PbSb2O6-type CaSb2O6 in P-31m; PBEsol (remark: without LO-TO splitting); highest phonon wavenumber at q = 0 (without LO–TO splitting): 647 cm-1
trigonal InAl$_2$P$_2$Sb in P3m1, #156; PBEsol (remark: without LO-TO splitting); highest phonon wavenumber at q = 0 (without LO–TO splitting): 403 cm-1
tetragonal Li$_2$CaGeO$_4$ in I$\bar{4}$2m, #121; PBEsol (remark: without LO-TO splitting); highest phonon wavenumber at q = 0 (without LO–TO splitting): 702 cm-1
NiSi2 in Fm-3m; PBEsol (remark: without LO-TO splitting); highest phonon wavenumber at q = 0 (without LO–TO splitting): 331 cm-1
trigonal PtCuAl in P3m1, #156; SevenNet-0 (machine-learned potential) (remark: without LO-TO splitting); highest phonon wavenumber at q = 0 (without LO–TO splitting): 410 cm-1
trigonal CaZnSe$_2$ in P3m1, #156; PBEsol (remark: without LO-TO splitting); highest phonon wavenumber at q = 0 (without LO–TO splitting): 235 cm-1
rhombohedral ZnGeN$_2$ in R$\bar{3}$m, #166; PBEsol (remark: without LO-TO splitting); highest phonon wavenumber at q = 0 (without LO–TO splitting): 626 cm-1; vs expt.: ZnGeN2 (Pna21): highest zone-centre phonon = 785.9 cm⁻¹ (single crystal, polarized micro-Raman)
AlMoC2 in P-6m2; PET-OMat-S (machine-learned potential) (remark: without LO-TO splitting); highest phonon wavenumber at q = 0 (without LO–TO splitting): 666 cm-1
CaC2-I in I4/mmm; PBEsol (remark: without LO-TO splitting); highest phonon wavenumber at q = 0 (without LO–TO splitting): 1862 cm-1; vs expt.: highest zone-centre phonon = 1858 cm⁻¹ (Raman)
hexagonal VSe in P6$_3$/mmc, #194; SevenNet-l3i5 (machine-learned potential) (remark: not the ground state; without LO-TO splitting); highest phonon wavenumber at q = 0 (without LO–TO splitting): 183 cm-1
NaI in Fm-3m; PBE (remark: without LO-TO splitting); highest phonon wavenumber at q = 0 (without LO–TO splitting): 103 cm-1; vs expt.: NaI (Fm-3m): highest zone-centre phonon = 115 cm⁻¹ (film, far-infrared transmission)
cadmoselite (CdSe); PBEsol (remark: without LO-TO splitting); highest phonon wavenumber at q = 0 (without LO–TO splitting): 184 cm-1
tetragonal K$_2$CuBr$_4$ in P4/mmm, #123; PBEsol (remark: without LO-TO splitting); highest phonon wavenumber at q = 0 (without LO–TO splitting): 232 cm-1
CdCl2-type CdBr$_2$; rev-vdW-DF2 (remark: without LO-TO splitting); highest phonon wavenumber at q = 0 (without LO–TO splitting): 159 cm-1
Ru5Pt in R32; PBEsol (remark: without LO-TO splitting); highest phonon wavenumber at q = 0 (without LO–TO splitting): 250 cm-1
cubic Ca$_3$AsCl$_3$ in Pm$\bar{3}$m, #221; PBEsol (remark: without LO-TO splitting); highest phonon wavenumber at q = 0 (without LO–TO splitting): 243 cm-1